| crystal | space group | functional | remark | result | experimental value |
|---|---|---|---|---|---|
| TaNb2Mo3 | P4/mmm | r2SCAN | - | interband ε2 (3 eV) 21; interband ε2 (5 eV) 19 | - |
| Ra2CuMn(P2O7)2 | P1 | r2SCAN+U | - | mean spins with what they induce (Cu) 1 μB; mean spins with what they induce (Mn) 5 μB | - |
| Lu2Si2O7 | P43212 | HSE06 | - | calculated least direct gap 7.14 eV; calculated band gap with spin-orbit coupling 7.02 eV; calculated least direct gap with spin-orbit coupling 7.14 eV | Lu2Si2O7 (C2/m): optical gap 7.15 eV (10 K, exciton peak in synchrotron VUV luminescence excitation) |
| Ba3Bi2O16P4 | #15 | r2SCAN shifted to the HSE06 gap | - | refractive index at 589 nm (nearly perpendicular to the bc plane) 1.79; refractive index at 589 nm (at 3° from c) 1.83; refractive index at 589 nm (along b) 1.84 | - |
| Te4Ti2V | #12 | r2SCAN+rVV10 | - | log moment slope with log volume 0.90; hydrostatic bulk modulus 56.7 GPa | - |
| BiPd3Sb4Sr2 | #115 | r2SCAN+rVV10 | - | electrons per atom (filled shells, Sb 5s) 1.7; band centre from the Fermi level (filled shells, Sb 5s) -9.54 eV; electrons per atom (filled shells, Sb 5p) 3.7; band centre from the Fermi level (filled shells, Sb 5p) -3.18 eV | - |
| As2AtCs5 | #140 | r2SCAN+rVV10 | - | electrons per atom (filled shells, At 6p) 5.7; band centre from the valence band top (filled shells, At 6p) -4.26 eV | - |
| Sr3LaPd8 | R3m | r2SCAN | - | colour CIELAB (L*) 79; colour CIELAB (a*) 4; colour CIELAB (b*) 10; colour CIELAB (C*) 11 | - |
| BiInO3 (bismuth indate) | #161 | HSE06 | - | calculated band gap 4.26 eV | - |
| BaCdOTe | #186 | r2SCAN+rVV10 | - | nearest neighbours (Cd–O) 2.12 Å; nearest neighbours (Ba–O) 2.62 Å; nearest neighbours (Cd–Te) 2.82 Å | - |
| GeInNaSe4 | #82 | HSE06 | - | calculated least direct gap 2.69 eV; calculated band gap with spin-orbit coupling 2.61 eV | - |
| Ba4MgSr3 | #123 | r2SCAN | - | magnetic moment 0.03 μB per atom | - |
| BrCl2V | #2 | r2SCAN+U+rVV10 | - | mean Bader charge (V) 1.71 e; mean Bader charge (Br) -0.51 e; mean Bader charge (Cl) -0.60 e | - |
| La8RuSn2 | #12 | r2SCAN | - | colour CIELAB (L*) 79; colour CIELAB (a*) 0.00; colour CIELAB (b*) 1; colour CIELAB (C*) 1 | - |
| elpasolite F6GaKRb2 | #225 | r2SCAN with spin–orbit coupling | - | valence split off energy 0.032 eV; valence spin splitting 0.00 meV; valence spin splitting coefficient α 0.00 eV Å; conduction spin splitting 0.00 meV; conduction spin splitting coefficient α 0.00 eV Å | - |
| Au3Pd2Pt2 | #12 | r2SCAN | - | formation energy -0.03 eV per atom | - |
| SrTe8Y6 | #225 | r2SCAN+rVV10 | metallic, and in good metals electrons carry most of the heat | bulk over shear modulus 1.71; longitudinal sound speed 4.17 km/s; transverse sound speed 2.39 km/s; mean sound speed 2.65 km/s; Debye temperature 251 K; minimum lattice thermal conductivity 0.50 W/(m K) | - |
| P4Pd4Ti3 | #6 | r2SCAN | - | states at the Fermi level per eV per atom of its element (Ti 3d) 0.44; states at the Fermi level per eV per atom of its element (Pd 4d) 0.087; states at the Fermi level per eV per atom of its element (P 3p) 0.070 | - |
| CaCuO2 | #123 | r2SCAN | - | bulk over shear modulus 1.83; longitudinal sound speed 7.01 km/s; transverse sound speed 3.94 km/s; mean sound speed 4.38 km/s; Debye temperature 576 K; minimum lattice thermal conductivity 1.6 W/(m K) | - |
| C4H8Br2CuN2O4 | #15 | r2SCAN+rVV10 | - | elastic constant (C11) 39.3 GPa; elastic constant (C12) 16.5 GPa; elastic constant (C13) 15.7 GPa; elastic constant (C22) 37.2 GPa; elastic constant (C23) 17.7 GPa; elastic constant (C33) 28.0 GPa | - |
| Ir2La3Rh7 | #166 | HSE06 | - | calculated band gap 0.00 eV | - |
| B2Cs2O13S3 | #14 | r2SCAN shifted to the HSE06 gap | - | onset of direct absorption at 1 per μm 8.79 eV; calculated onset above band gap 0.85 eV; onset of direct absorption at 10 per μm 9.62 eV; direct absorption at 589 nm 0.00 per μm; efficiency of an ideal solar cell 0.5 μm thick by direct absorption 0.0 % | - |
| As3Ca6O2 | #139 | r2SCAN | metallic, and in good metals electrons carry most of the heat | bulk over shear modulus 1.85; longitudinal sound speed 5.55 km/s; transverse sound speed 3.11 km/s; mean sound speed 3.47 km/s; Debye temperature 366 K; minimum lattice thermal conductivity 0.83 W/(m K) | - |
| MnTiO3 (manganese titanate) | #63 | r2SCAN+U | - | mean Bader charge (Mn) 1.56 e; mean Bader charge (Ti) 2.29 e; mean Bader charge (O) -1.28 e | - |
| Au2SbTe2 | P-3m1 | r2SCAN+rVV10 | - | mean Bader charge (Au) -0.43 e; mean Bader charge (Sb) 0.63 e; mean Bader charge (Te) 0.11 e | - |
| In2P4SnZn | #121 | r2SCAN shifted to the HSE06 gap | - | refractive index at 589 nm (across c) 3.54; refractive index at 589 nm (along c) 3.52 | - |
| F6InTa | #166 | r2SCAN | - | formation energy -3.13 eV per atom | - |
| PdTe2Y6 | #189 | r2SCAN+rVV10 | - | states at the Fermi level per eV per atom of its element (Y 4d) 1.04; states at the Fermi level per eV per atom of its element (Pd 4d) 0.17; states at the Fermi level per eV per atom of its element (Te 5s) 0.007; states at the Fermi level per eV per atom of its element (Te 5p) 0.057 | - |
| Bi2La3Te | #164 | r2SCAN+rVV10 | - | volume 35.5 Å³ per atom | - |
| NaPd4Sr | #216 | r2SCAN | - | reflectance (450 nm) 55 %; reflectance (550 nm) 57 %; reflectance (633 nm) 61 %; reflectance (650 nm) 62 % | - |
| EuGeN2 | #122 | r2SCAN shifted to the HSE06 gap | - | refractive index at long wavelengths 2.46; electronic permittivity 6.06; refractive index at 589 nm 2.68; birefringence at long wavelengths 0.157; birefringence at 589 nm 0.212; onset of direct absorption at 1 per μm 2.66 eV | - |
| Al2Ca4O11Si2 | #5 | r2SCAN | - | field gradient Vzz (Al) -0.50 ×10²¹ V/m²; field gradient's asymmetry (Al) 0.87; quadrupole coupling size (Al) 1.78 MHz; highest NQR line (Al) 0.482 MHz; field gradient Vzz (Si) -3.73 ×10²¹ V/m²; field gradient's asymmetry (Si) 0.35 | - |